Computed values

[r²SCAN] HfNi14Si in P4/mmm: volume = 11 A^3/atom
[HSE06] silicon phosphide (SiP) in Cmc21: volume = 23 A^3/atom [experiment: volume = 20.64 Å³/atom (293 K, diffraction)]
[r²SCAN] Zr5Pb2B8 in P3m1: volume = 13 A^3/atom
[r2SCAN+rVV10] Na3InTe2 in Pn-3m: volume = 33 A^3/atom